Computed values

formula; space group; system; theory; mean atomic volume [Å3/atom]; observed
SnAl2CdO6; P-3m1; -1.5% equibiaxial strain in (0001); r2SCAN+D3(BJ); 11.5; -
TaTi2HfSi8; Pm; under 4 GPa pressure; PBEsol; 14.2; -
BaSrHfSnO6; F-43m; -0.75% uniaxial strain along [110]; PBEsol; 13.8; -
AlBaSiH; P3m1; -1% equibiaxial strain in (0001); PET-MAD-S 1.6 (machine-learned potential); 20.9; -
rutile HfO2; P42/mnm; +1.5% biaxial strain in the (001) plane; PBE; 13.1; unstrained HfO2 (P21/c): volume 11.53 Å³/atom (diffraction)
Zn3LuPAs2; P-6m2; -; rev-vdW-DF2; 25.5; -
hafnium silicate; P-6m2; -; r²SCAN; 22.9; HfSiO4 (I41/amd): volume 10.73 Å³/atom (diffraction)
MgZn3O4; P1; Cm order with 42% unlike pairs; rigid-ion Morse (force field); 11.7; -